DFT results

DFT-PBE run on TaNbN₂ (Pmm2) finished: elastic Debye temperature = 662.3 K
DFT-PBE run on Co (Fm-3m) finished: elastic Debye temperature = 508.2 K [expt.: Debye temperature 410 K (cubic)]
DFT-PBEsol run on BaSiO3 (Amm2) finished: elastic Debye temperature = 448.2 K
DFT-PBE run on Zn4SSeTe2 (P3m1) finished: elastic Debye temperature = 244.4 K
DFT-PBEsol run on CuZnS₂ (P4̄m2) finished: elastic Debye temperature = 293.6 K
DFT-PBE run on FeAs₂ (Pnnm) finished: elastic Debye temperature = 514.6 K [expt.: Debye temperature 510 K (single crystal, calorimetric, specific heat)]
PET-OMat-S (machine-learned potential) run on Cu₂CoSnTe₄ (C2) finished: elastic Debye temperature = 179.3 K
DFT-PBEsol run on ScInO₃ (R3̄) finished: elastic Debye temperature = 484.9 K
PET-OMat-S (machine-learned potential) run on Al4AsSb2P (Pm) finished: elastic Debye temperature = 331.6 K
GFN1-xTB (tight binding) run on B₂PAs (P4̄m2) finished: elastic Debye temperature = 786.7 K
DFT-PBEsol run on GaBP₂ (P3m1) finished: elastic Debye temperature = 611.4 K
DFT-PBE run on NaCl-type SnSe (remark: doubtful) finished: elastic Debye temperature = 250.6 K [expt.: SnSe (orthorhombic distorted rock salt, Pnma): Debye temperature 188 K (300 K)]
PET-MAD-S 1.6 (machine-learned potential) run on In₃GaAsSb₃ (Amm2) finished: elastic Debye temperature = 211.0 K
SevenNet-0 (machine-learned potential) run on Ga₄AlP₅ (Cm) finished: elastic Debye temperature = 336.6 K
DFT-PBE run on PbSrHf₂O₆ (Pmm2) finished: elastic Debye temperature = 361.6 K
DFT-PBEsol run on Sc2GaAl2N5 (R-3m) finished: elastic Debye temperature = 890.3 K
PBE+D3(BJ) run on PtTe₂ (P3̄m1) finished: elastic Debye temperature = 229.8 K
DFT (LDA) run on CdCuO₂ (P4̄m2) finished: elastic Debye temperature = 323.9 K
DFT (LDA) run on MnCoS (F4̄3m) finished: elastic Debye temperature = 265.2 K
GFN1-xTB (tight binding) run on SnSi₂Ge₃ (Cc) finished: elastic Debye temperature = 317.0 K
PET-OMAD-S (machine-learned potential) run on IrAl₃ (Pm3̄m) finished: elastic Debye temperature = 329.1 K
MACE-MPA-0 (machine-learned potential) run on InGa₃Sb₃As (Amm2) finished: elastic Debye temperature = 218.0 K
WC run on MgZnO₂ (Pmc2₁), keeping the CdZnO₂ lattice finished: elastic Debye temperature = 466.5 K
r2SCAN+rVV10 run on Ba2AlTaO6 (Fm-3m) finished: elastic Debye temperature = 539.0 K